{"formula": "WSiC2", "sg": "#156", "xc": "PET-MAD-S 1.6 (machine-learned potential)", "mean atomic volume [Å3/atom]": 11.4}
{"formula": "ordered W0.5Mo0.5S2", "sg": "#187", "case": "-1.2% biaxial strain in the (0001) plane", "xc": "MACE-MPA-0+D3(BJ) (machine-learned potential)", "mean atomic volume [Å3/atom]": 17.5}
{"formula": "Sn2SiGe3", "sg": "P3m1", "xc": "PET-MAD-S 1.6 (machine-learned potential)", "mean atomic volume [Å3/atom]": 26.3}
{"formula": "C14 ScFe2", "sg": "P63/mmc", "xc": "PET-OMat-S (machine-learned potential)", "mean atomic volume [Å3/atom]": 14.1, "experiment": "ScFe2 (Fd-3m): volume 14.53 Å³/atom (diffraction)"}
{"formula": "ZrOSe", "sg": "#216", "xc": "PBE", "mean atomic volume [Å3/atom]": 17.9}
{"formula": "W2MoO9", "sg": "#65", "xc": "PET-OMAD-S (machine-learned potential)", "mean atomic volume [Å3/atom]": 15.0}
{"formula": "omega-zirconium", "xc": "r2SCAN", "mean atomic volume [Å3/atom]": 23.1, "experiment": "Zr (Im-3m): volume 23.72 Å³/atom (diffraction)"}
{"formula": "TiAsCl", "sg": "#156", "case": "+3% biaxial strain in the (0001) plane", "xc": "LDA", "mean atomic volume [Å3/atom]": 20.4}
{"formula": "TiTaC2", "sg": "#10", "xc": "MACE-MPA-0 (machine-learned potential)", "mean atomic volume [Å3/atom]": 10.7}
{"formula": "Cs2AuInBr6", "sg": "Fm-3m", "case": "at 2 GPa", "xc": "rev-vdW-DF2", "mean atomic volume [Å3/atom]": 32.0}
{"formula": "ScGaO3", "sg": "#8", "case": "-1.6% biaxial strain in the (010) plane", "xc": "PBE", "mean atomic volume [Å3/atom]": 11.3}
{"formula": "silver plumbite", "sg": "#15", "case": "-2% uniaxial strain along [100]", "xc": "PET-MAD-S 1.6 (machine-learned potential)", "mean atomic volume [Å3/atom]": 17.6, "experiment": "unstrained Ag2PbO2 (C2/c): volume 17.34 Å³/atom (diffraction)"}
{"formula": "Ga2InN3", "sg": "#139", "xc": "PET-OMAD-S (machine-learned potential)", "mean atomic volume [Å3/atom]": 10.6}
{"formula": "PdTl2Si2", "sg": "#164", "xc": "LDA", "mean atomic volume [Å3/atom]": 21.0}
{"formula": "ordered Hf0.75Zr0.25C", "sg": "#65", "case": "-1.5% uniaxial strain along [100]", "xc": "PBEsol", "mean atomic volume [Å3/atom]": 12.2}
{"formula": "ordered Hf0.25Ti0.75N", "sg": "#123", "case": "-1% biaxial strain in the (001) plane", "xc": "PBE", "mean atomic volume [Å3/atom]": 10.1}
{"formula": "ordered Mg0.25Zn0.75S0.5Se0.5", "sg": "#6", "xc": "RPBE", "mean atomic volume [Å3/atom]": 24.1}
{"formula": "K2AgBi", "sg": "#63", "case": "+0.75% uniaxial strain along [100]", "xc": "PET-OMAD-S (machine-learned potential)", "mean atomic volume [Å3/atom]": 34.7, "experiment": "unstrained K2AgBi (C2221): volume 35.01 Å³/atom (diffraction)"}
{"formula": "Cu2ZnSnS4", "sg": "I-42m", "xc": "PET-OMAD-S (machine-learned potential)", "mean atomic volume [Å3/atom]": 19.4, "experiment": "Cu2ZnSnS4 (I-4): volume 20.02 Å³/atom (293 K, diffraction)"}
{"formula": "MnFe3B4", "sg": "#6", "xc": "MACE-MPA-0 (machine-learned potential)", "mean atomic volume [Å3/atom]": 7.8}
{"formula": "PrSbTe", "sg": "#129", "xc": "PBE", "mean atomic volume [Å3/atom]": 29.7}
{"formula": "Pb2NbSnO6", "sg": "#123", "case": "at 12 GPa", "xc": "PBEsol", "mean atomic volume [Å3/atom]": 12.7}
{"formula": "vacancy-ordered double perovskite cesium hexachlorotellurate", "sg": "#225", "case": "-1.6% uniaxial strain along [110]", "xc": "PET-MAD-S 1.6 (machine-learned potential)", "mean atomic volume [Å3/atom]": 32.3, "experiment": "unstrained Cs2TeCl6 (Fm-3m): volume 31.69 Å³/atom (diffraction)"}
{"formula": "wurtzite gallium(III) arsenide", "sg": "#186", "xc": "GFN1-xTB (tight binding)", "mean atomic volume [Å3/atom]": 24.1, "experiment": "GaAs (F-43m): volume 22.59 Å³/atom (diffraction)"}